Calculations on the (101) surface of IrPt3Si2 (Pmn21) with r2SCAN yield a surface energy per unit area of 1.9 J m⁻².
Calculations on Na2Nb4O11 (R-3c) with r2SCAN yield a volume of 12 Å^3/atom. As measured, Na2Nb4O11 (C2/c) has a volume of 12.01 Å³/atom (diffraction).
With r²SCAN+rVV10, we obtain for Ag6Mg3P4S16 (Pc) a total magnetic moment per atom of 0.0 μ_B/atom.
With r2SCAN, we obtain for the (112) surface of LaCo2AsN (Cmcm) (remark: on (112), with the saddle 0.04 eV below the gas) a r2SCAN NH3(g) dissociative chemisorption barrier of 0.00 eV.
With r2SCAN, we obtain for BaCa2B12O21 (Pm) a volume of 8 Å^3/atom.
Calculations on BeSnP2 (I-42d) with derived from HSE06, and from the study of doping limits (r²SCAN, against HSE06's band edges) yield a Fermi energy range ΔEF between the two doping limits of 1.73 eV.
Calculations on KSr2NClF (P3m1) with HSEsol yield a calculated electronic band gap of 2.6 eV.
Calculations on Cs3(CO3)Cl (R-3c) with r²SCAN+rVV10 yield a total magnetic moment per atom of 0.0 μ_B/atom.
With r2SCAN, we obtain for Li7Pt2Ag9Sn6 (Pmm2) a volume of 17 Å^3/atom.
Calculations on 8H-SiC with r2SCAN yield an electron DOS mass of 0.84 m_0, a valence-band DOS effective mass of 2.09 m_0, a minimum CB to CB+1 separation ΔE_min around the CBM of 0.16 eV, a lightest principal electron mass of 0.35 m_0, a largest principal value of the conduction-band effective mass tensor of 0.42 m_0 and an energy of the lowest opposite-spin conduction state above the conduction band minimum of 0.00 eV. Experimentally, SiC (α, P63mc) has an electron mass of 0.6 m_e (averaged effective mass).
Calculations on the ordered Mg0.8Zn0.2S(0 0 1) surface (I4/m) with r2SCAN yield a surface energy per unit area of 0.5 J m⁻².
With r2SCAN, we obtain for CaThPa2O8 (P4/mmm) a total magnetic moment per atom of 0.0 μ_B/atom.
Calculations on HfAs2O7 (Pa-3) with r2SCAN yield a bulk elastic modulus of 102 GPa.
Calculations on the Ni3IrAs4Se4(1 0 0) surface (P1) (slab: large) with the study of adsorption in BEEF-vdW (on RPBE's structures) yield a BEEF-vdW error estimate for E_ads(H) of 0.11 eV, a BEEF-vdW error estimate for E_ads(S) of 0.22 eV and a Bayesian error estimate (BEEF-vdW) for the difference in hydrogen and sulfur adsorption energies of 0.23 eV.
Calculations on HfPt2Zn (Pmmn) with r2SCAN yield a bulk elastic modulus of 199 GPa.
With vdW-DF-cx, we obtain for the (11-26) surface of Sc2TaS6 (R-3) a work function φ of 6.3 eV.
With HSE06, we obtain for Ba2TiS4 (Pnma) a calculated direct gap Eg^dir of 2.98 eV and a calculated electronic band gap Eg with SOC included of 2.97 eV.
Calculations on the (110) surface of La2BeB7 (Pmc21) with r2SCAN yield a surface energy per unit area of 2.0 J m⁻².
With r2SCAN, we obtain for the FeRh6B3(2 0 -1) surface (Cm) a surface energy per unit area of 2.2 J m⁻².
Calculations on CdSc2S4 thiospinel with r2SCAN yield a calculated direct gap Eg^dir of 1.36 eV. In the lab, it shows a band gap of 2.3 eV (spinel).
Calculations on AgFeSe2 (Ibam) with r2SCAN yield a bulk elastic modulus of 21 GPa.
With r²SCAN+rVV10, we obtain for Cs4PtSn9 (I4mm) a total magnetic moment per atom of 0.0 μ_B/atom.
With r2SCAN, we obtain for Tl2Ru2O7 (Fd-3m) a formation energy from the elements of -1.0 eV/atom.
With r²SCAN+U, we obtain for the neutral vanadium vacancy (Vac_{V}) in Mg4VO5 (I4/m) (V-rich growth conditions) a defect formation energy of 1.1 eV.